First-principles data

BeCuF4 (P21/c) by HSE06 => ⟨d$_{NN}$⟩ (Be site, 6-fold coordination) 1.814 Å
MgSiO$_{3}$ post-perovskite (Cmcm, #63), [010]–[100] shear strain: +1.12% by TM => ΔE vs. the undeformed cell 0.301 meV per atom, τ$_{shear}$ 1.049 GPa
Li$_{2}$HgSnSeTe$_{3}$ (Cm, #8), +1.6% axial strain in the [010] direction by evGW@r²SCAN => computed minimum direct band gap 1.523 eV
VRu$_{2}$ (Immm, #71), -1.6% equibiaxial strain in (100) by r²SCAN (remark: without LO-TO splitting) => top zone-centre optical mode 240 cm^-1
Ti$_{2}$RhAl$_{3}$ (P3m1, #156) by HSE06 => bulk modulus 117 GPa
Zr$_{2}$CuAl$_{2}$ (P4/mbm, #127) by AM05 => computed E$_{g}$ 0.00 eV
Pd2Ni2GeSi (P4mm) by LAK => atomic volume 13.7 Å3/atom
CsAlC$_{2}$O$_{6}$ (R$\bar{3}$, #148) by mBJ (remark: doubtful) => average electron effective mass 1.98 m₀
Y2NiAg (Amm2) by r²SCAN => D(E) averaged from about 0.2 eV below to about 0.2 eV above E$_{F}$ 0.634 states/eV per atom, mean magnitude of the group velocity on the Fermi surface 4.136 10⁵ m/s
Bi$_{2}$S$_{2}$Se (R3m, #160) by HSE06+D3(BJ) => enthalpy of formation -0.46 eV/atom
gahnite (ZnAl$_{2}$O$_{4}$) by r²SCAN+D4 => enthalpy of formation -2.94 eV/atom; vs expt.: formation enthalpy = -2067 kJ/mol (cubic)
Li$_{2}$CaSiSe$_{4}$ (I$\bar{4}$, #82) by PBEsol => atomic volume 25.5 Å3/atom
ZrTiWSi6 (P2) by SCAN (remark: doubtful: it includes the strain energy of another functional's geometry) => enthalpy of formation -0.40 eV/atom
K$_{2}$PtS$_{2}$ (Cmc2$_{1}$, #36), at 2 gigapascals by HSE06 => computed E$_{g}$ 2.50 eV
ZrPb$_{2}$ (P2$_{1}$/m, #11) by PBEsol => a 4.275 Å, unit-cell edge length b 4.343 Å, unit-cell edge length c 8.245 Å, crystal density 11.35 g/cm3, ⟨d$_{NN}$⟩ 3.067 Å, mean Zr–neighbor distance (12 nearest neighbors) 3.311 Å
CsCu$_{2}$BiCl$_{6}$ (R$\bar{3}$, #148), -3% [0001] uniaxial strain, lateral dimensions fixed by vdW-DF3-opt1 => computed E$_{g}$ 2.07 eV
NbSiP (P4/nmm, #129) by PBEsol+SOC => D(E) averaged from about 0.2 eV below to about 0.2 eV above E$_{F}$ 0.233 states/eV per atom
AuAgO$_{2}$ (Pmna, #53) by PBEsol => atomic volume 14.5 Å3/atom
Cs2NaTaTe2Se2 (C2) by SCAN => enthalpy of formation -1.06 eV/atom
Cs$_{2}$PdPt$_{2}$Se$_{4}$ (Fmmm, #69) by PBEsol => atomic volume 28.6 Å3/atom
SrS2 (Immm) by N12 (remark: without LO-TO splitting) => top zone-centre optical mode 493 cm^-1; vs expt.: SrS2 (C2/c): highest zone-centre phonon = 474 cm⁻¹ (nanostructure, Raman)
stannite-type CuMn$_{2}$InSe$_{4}$ (I$\bar{4}$2m, #121), -2.25% equibiaxial strain in (001) by HSE06 (remark: without LO-TO splitting) => top zone-centre optical mode 230 cm^-1
La3LuCo4Si4 (I4mm) by PBEsol (remark: doubtful: it relaxed to a cell whose proportions differ from the given one's by over 8%) => polycrystalline longitudinal sound velocity 4.059 km s⁻¹, polycrystalline transverse sound velocity 2.263 km s⁻¹, Debye temperature from elastic wave velocities 284.6 K
alpha-rhombohedral B, +1.2% equibiaxial strain in (0001) by HISS => computed E$_{g}$ 2.53 eV; vs expt.: unstrained B (phase not stated): band gap = 1.55 eV (298 K)